Simulation summary

Crystal	Space group	System	Method	Remark	Result	experiment
3C-SiC	-	at p = 7.5 GPa	Tersoff (force field)	-	volume 10.0 A^3/atom	SiC (F-43m) at ambient pressure: volume = 10.35 Å³/atom (diffraction)
ordered Ge0.75Si0.25	P3m1, #156	-	PET-OMAD-S (machine-learned potential)	-	lowest Γ-point phonon frequency excluding acoustic modes (imaginary reported as negative) 64.73 cm⁻¹	-
Ti4TaW3C4	Cm, #8	(001) in-plane biaxial strain of +1%	DFT-r2SCAN	-	volume 12.9 A^3/atom	-
Ni2ReO6	P4_2/mnm, #136	-	DFT-r2SCAN	-	net magnetic moment μ 0.33 μ_B/atom	-
InScAl2N4	Pm, #6	-	DFT-PBEsol	-	electron band mass 0.27 m_0	-
CaCu5-type SrCu5	P6/mmm	-2% biaxial strain in the (0001) plane	DFT (LDA)	-	mean in-plane stress σ∥ (positive = tensile) -2.384 GPa	-
GeO2	C2/c, #15	-	DFT-PBEsol	-	average distance from the Ge site to its 4 nearest neighbors 1.766 angstrom	-
Zr3NiSi4	Pm, #6	-	DFT-PBE	-	near-Fermi-level density of states (DOS, window half-width ≈ 0.2 eV) 0.535 states/eV per atom	-
antiperovskite Ca3NSb	-	-	DFT-PBE	doubtful: the gap is so narrow that the bands may be inverted	directional harmonic mean hole mass ⟨1/mh*⟩⁻¹ 0.131 m_0	-
ScHf2Nb	Pmm2, #25	(001) in-plane biaxial strain of -3%	DFT-PBEsol	-	near-Fermi-level density of states (DOS, window half-width ≈ 0.2 eV) 1.058 states/eV per atom; mean Fermi velocity ⟨vF⟩ 2.663 10⁵ m/s; energy difference ΔE with respect to the unstrained lattice 22.89 meV per atom; mean in-plane stress σ∥ (positive = tensile) -5.943 GPa	-
Ti5Nb3	Pm	-	DFT (LDA)	-	formation enthalpy 0.09 eV/atom	-
GaAlO3	R3m, #160	-	HSE06@PBE	-	computed direct band gap 4.684 eV	GaAlO3 (alloy, R-3c): band gap = 6.45 eV (film, XPS energy-loss onset)
MoTaC2	P-3m1, #164	-	DFT-PBEsol	-	mass density 11.49 g cm⁻³; nearest-neighbor distance averaged over all atoms 2.216 angstrom; lattice parameter a 2.975 angstrom; lattice parameter c 5.677 angstrom; average distance from the Ta site to its 6 nearest neighbors 2.253 angstrom	-
HfZrAs3Se	P4mm	-	DFT-PBE	doubtful: it includes the strain energy of another functional's geometry	formation enthalpy -0.87 eV/atom	-
Ti3Nb3Al2C4	P-3m1, #164	(0001) in-plane biaxial strain of +2%	DFT-r2SCAN	-	volume 13.5 A^3/atom	-
MgF2	Imma, #74	starting from the C2/m structure	AM05	doubtful: it includes the strain energy of another functional's geometry	relative total energy (Pa-3 phase taken as zero) 33.46 meV per atom	-